LiGaO2 in I-42d, (110) surface, 9.5 Å film | HSE | computed band gap: 4.38 eV [experiment: bulk LiGaO2 (Pna21): band gap = 5.6 eV (powder, optical band gap)]
LiSbO2 in P4/nmm | HSE | computed band gap: 1.73 eV
Nb5Ru6Pd(010) slab in Immm, film 10.1 angstroms in thickness | HSEsol | computed band gap: 0.00 eV
Cs3H2F in Immm | HSE | computed band gap: 3.80 eV
Cr2Mn3Al in P4/mmm | HISS | computed band gap: 0.00 eV
CsAcSSe(11-20) slab in R3m, film 6.7 angstroms in thickness | HSE | computed band gap: 2.67 eV
CuNiSbS3 in P212121, (010) surface, 7.4 Å film | HSE | computed band gap: 1.05 eV
Hf2Ti3CN4(110) slab in I4mm, film 4.4 angstroms in thickness | HSEsol | computed band gap: 0.00 eV
hexagonal lanthanum tribromide(0001) slab in P63/m, film 15.6 angstroms in thickness | sX-LDA | computed band gap: 4.24 eV [experiment: bulk LaBr3 (P63/m): band gap = 5.9 eV]
SrMg2P2 in P-3m1, (11-20) surface, 12.8 Å film | HSE | computed band gap: 2.34 eV
ordered GaTe0.5S0.5 in P63mc | GW (G0W0@r2SCAN) | computed band gap: 1.70 eV
ordered TiTa0.5Nb0.5Te in P4mm | HSE06+D3(BJ) | computed band gap: 0.00 eV
Ag2In3Sn2 in C2/m, (110) surface, 8.4 Å film | HSE | computed band gap: 0.00 eV
ordered PtS1.5Se0.5 in P21/m, nanosheet, 2L | rev-vdW-DF2 | computed band gap: 0.63 eV
In2GaTeSe2 in Cm, nanosheet, thickness 1 layer | SG4 | computed band gap: 1.39 eV
Sr2AgSbO6 in I4/m | LDA | computed band gap: 0.81 eV